Simulation summary

Task: estimate the r2SCAN0 result for SnCdO2 in Cm (-1.5% biaxial strain parallel to (010)).
Answer: theoretical band-gap energy 2.1 eV

Task: estimate the PBE0@PBE result for ZrSi3O8 in Fmm2.
Answer: theoretical band-gap energy 7.3 eV

Q: What does rev-vdW-DF2 give for NaCl-type tin selenide (+1.5% equibiaxial strain in (001), other strain components zero)?
A: The strain energy E_s is 5.103 meV per atom and the average of the two in-plane principal stresses (tension taken as positive) is 1.952 GPa.

Task: estimate the PBE+D3(BJ) result for CdI2-type iridium ditelluride (+3% equibiaxial strain in (0001), other strain components zero).
Answer: lowest optical phonon frequency at Γ (imaginary shown as negative) 108.3 cm⁻¹

Q: What does LDA give for HfNb3O8 in C2/m?
A: The atomic volume is 12 Å³/atom.

Experimentally, MnPd2Sb (Fm-3m) has a saturation moment per atom of 1.1 μB (powder).
Q: What does PW91 give for MnPd2Sb in P4/mmm (ferromagnetic (001) sheets with alternating magnetization)?
A: The net magnetization is 0.0 μ_B/atom.

Task: estimate the RPBE result for Li7SbO6 in R3 (+2.4% shear strain between [1-100] and [11-20]).
Answer: strain energy E_s 0.969 meV per atom and shear stress component 1.086 GPa

Task: estimate the MACE-MPA-0 (machine-learned potential) result for FeCoPtNi in Pmmm.
Answer: lowest optical phonon frequency at Γ (imaginary shown as negative) 134.5 cm⁻¹

Q: What does r²SCAN give for AgCuIn4 in I422 (+1% uniaxial strain along [001])?
A: The lowest optical phonon frequency at Γ (imaginary shown as negative) is 57.92 cm⁻¹.

Q: What does revPBE+D3 give for CdZnO2 in P3m1?
A: The atomic volume is 14 Å³/atom.

Task: estimate the rSCAN result for CrTi2HfN4 in Pmmm (+2% biaxial strain in the (001) plane).
Answer: DOS within ~0.2 eV of E_F 0.406 states/eV per atom, spin polarization around the Fermi energy -1.80 % and highest spin moment of any atom 2.637 Bohr magnetons

In experiments on CdSb (Pbca), the volume is 28.46 Å³/atom (diffraction).
Task: estimate the vdW-DF-C09 result for CdSb in Pbca.
Answer: atomic volume 29 Å³/atom

Task: estimate the GGA-PBE result for Y4Sc3InN8 in P2/m (uniaxial strain ∥ [001]: -1%).
Answer: theoretical band-gap energy 0.4 eV

Task: estimate the r²SCAN result for a two-dimensional structure of Sn3Se4S2 (-1% in-plane uniaxial strain perpendicular to the shortest lattice vector).
Answer: in-plane lateral strain 0.244 %

Task: estimate the PW91 result for Ta6BSi2 in P-62m.
Answer: N(E_F) 0.979 states/eV per atom

Task: estimate the r²SCAN result for Ni2FeNbO6 in R3.
Answer: net magnetization 0.5 μ_B/atom

Task: estimate the PBE+D4 result for In2BAlN4 in I-4.
Answer: atomic volume 11 Å³/atom

Task: estimate the LDA result for Nb2Se3Te in P3m1.
Answer: DOS within ~0.4 eV of E_F 0.634 states/eV per atom

Q: What does GGA-PBEsol give for ScGa2AlN4 in P-42m (under an applied pressure of 4 GPa)?
A: The theoretical band-gap energy is 2.6 eV.

Task: estimate the CHGNet 0.3.0 (machine-learned potential) result for BaSrNb2O6 in P4/mmm (under an applied pressure of 10 GPa).
Answer: atomic volume 13 Å³/atom

Task: estimate the PET-OMat-S (machine-learned potential) result for Mg2Cd2SSeTe2 in Pmm2.
Answer: lowest optical phonon frequency at Γ (imaginary shown as negative) 35.88 cm⁻¹

Measurements on unstrained MnCr2S4 (Fd-3m) find a volume of 18.45 Å³/atom (diffraction).
Q: What does CHGNet 0.3.0 (machine-learned potential) give for MnCr2S4 in C2/m (+1.2% uniaxial strain along [010])?
A: The atomic volume is 18 Å³/atom.

Task: estimate the PBE+D3(BJ) result for FeTaP2Br2 in P-6m2.
Answer: ΔH_f -0.3 eV/atom

In the lab, MnTiO3 (LiNbO3 structure (MnTiO3-II), R3c) at ambient pressure shows a density of 4.68 g/cm³. In the lab, MnTiO3 (R3c) at ambient pressure shows a = 5.205, c = 13.7 Å.
Q: What does r²SCAN give for manganese titanate in R3c (under an applied pressure of 2 GPa)?
A: The lattice parameter along the a axis is 5.161 angstrom, the c-axis lattice parameter is 13.73 angstrom, the ρ is 4.743 g/cm³, the average nearest-neighbour interatomic distance is 1.913 angstrom, the minimum first-shell distance around Mn is 2.084 angstrom and the longest Mn–X distance (X = first-shell neighbor) is 2.240 angstrom.